At the AM05 level, Zr2PtNiSi4 [Pm] shows a N(E) within ~0.2 eV of E_F of 0.550 states/eV per atom.

According to r²SCAN+rVV10, SnGe3Se2Te2 [R3m] ([1-100] axis strained uniaxially by -1.5%) has an a-axis lattice constant of 4.080 angstrom, a unit-cell edge length c of 43.00 angstrom, a ρ of 5.968 g/cm3, a mean nearest-neighbor separation of 2.753 angstrom, a smallest first-neighbour distance of germanium of 2.656 angstrom and a longest center-to-vertex distance in the Ge coordination polyhedron of 3.206 angstrom.

According to r2SCAN, Ti3Ru [Immm] has a computed VBM–CBM gap of 0.00 eV.

At the r²SCAN+D3(BJ) level, C10H6Tl2F4N4 [C2/m] (1 GPa) shows a computed VBM–CBM gap of 1.95 eV.

According to PBEsol+D3(BJ), 3R-Lu2CCl2 (3 GPa) has a hole conductivity effective mass (directional harmonic mean) of 0.822 m0.

At the MACE-MPA-0 (machine-learned potential) level, Hf3Ta4N7 [C2/m] shows a lowest ω_opt(Γ) (< 0 if imaginary) of 62.23 cm-1.

According to GAM, ZnPd2In [P4/mmm] has an average volume per atom of 16.7 Å³ per atom.

According to PBEsol, BaEuCu2Se2F2 [P4mm] (biaxially strained by +2% in the (001) plane) has a N(E) within ~0.2 eV of E_F of 1.027 states/eV per atom, a spin polarization near the Fermi level of 98.93 %, a largest single-site spin moment (m_max) of 6.627 Bohr magnetons, a strain energy of 3.671 meV per atom and an avg. in-plane stress (+ = tension) of 1.687 GPa.

According to PET-OMAD-S (machine-learned potential), RbLa2TlSe4 [P-6m2] has a bulk modulus B of 33 GPa.

According to r²SCAN0, thortveitite-type Lu2Si2O7 (3 GPa) has a computed VBM–CBM gap of 7.63 eV. Measurements on Lu2Si2O7 (C2/m) at ambient pressure find an optical gap of 7.15 eV (10 K, exciton peak in synchrotron VUV luminescence excitation).

At the PET-OMat-S+D3(BJ) (machine-learned potential) level, As2O3 [P-42_1c] shows an elastic stiffness c11 of 11.66 GPa, an elastic stiffness c12 of 13.48 GPa, an elastic stiffness c13 of 1.26 GPa, an elastic stiffness c33 of 100.6 GPa and an elastic stiffness c44 of 8.51 GPa.

At the WC level, Ru2CoAl4 [P4/mmm] shows a formation energy of -0.50 eV/atom.

According to PBEsol, ZrFe2B4 [Immm] (on the lattice of TaFe2B4) has a N(E) within ~0.2 eV of E_F of 0.648 states/eV per atom, a spin polarization near the Fermi level of -63.02 % and a largest single-site spin moment (m_max) of 1.140 Bohr magnetons.

At the PBEsol level, MoTlCl6 [Fm-3m] shows a formation energy of -0.86 eV/atom.

At the GAM level, MgCd4Zn3S8 [P3m1] ([0001] axis strained uniaxially by -0.8%) shows a hole conductivity effective mass (directional harmonic mean) of 0.624 m0.

According to PET-MAD-S 1.6 (machine-learned potential), ordered InAs0.2Sb0.8 [R-3m] has an elastic stiffness c44 of 37.99 GPa, an isotropic Poisson ratio (VRH) of 0.288, a polycrystalline longitudinal sound velocity of 3.537 km/s, a transverse elastic wave velocity in the polycrystal of 1.928 km/s and a Debye temperature (elastic) of 213.3 K.

At the rev-vdW-DF2 level, CuAs2O6 [P-1] (-2.4% [010] uniaxial strain, lateral dimensions fixed) shows a net spin moment of 0.11 μB per atom.

At the r2SCAN level, Cu2ZnSnS4 [I-42m] (+1.5% uniaxial strain along [110]) shows a computed VBM–CBM gap of 0.32 eV.

At the r2SCAN level, Na4HgP2 [R-3m] ([0001] axis strained uniaxially by -1.5%) shows a hole conductivity effective mass (directional harmonic mean) of 0.826 m0, a strain energy of 1.437 meV per atom and a longitudinal stress in uniaxial tension (+) or compression (−) of -1.317 GPa.

At the PET-OMat-S (machine-learned potential) level, NbCr3C4 [Pm-3m] shows an average volume per atom of 9.6 Å³ per atom.

According to mTASK, ordered Sn0.75Ge0.25Te [P2/c] has a photon energy at which the absorption coefficient reaches 10 μm⁻¹ of 0.960 eV, a reflectance at 589 nm of 67.81 %, a n(589 nm) of 4.932, an extinction coefficient at 589 nm of 5.108, a n(193 nm) of 0.840 and an extinction coefficient at 193 nm of 1.380.

At the vdW-DF2 level, Zr4AuC2As [P-6m2] (constrained to the Ti4AuC2As lattice) shows a N(E) within ~0.2 eV of E_F of 0.481 states/eV per atom.

At the MACE-MPA-0 (machine-learned potential) level, Ba3SiO [Pm-3m] shows a polycrystalline longitudinal sound velocity of 3.919 km/s, a transverse elastic wave velocity in the polycrystal of 2.161 km/s and a Debye temperature (elastic) of 228.0 K.

At the r2SCAN level, Li2BaSiO4 [I-42m] (biaxially strained by +1% in the (100) plane) shows a computed E_g (direct) of 5.451 eV.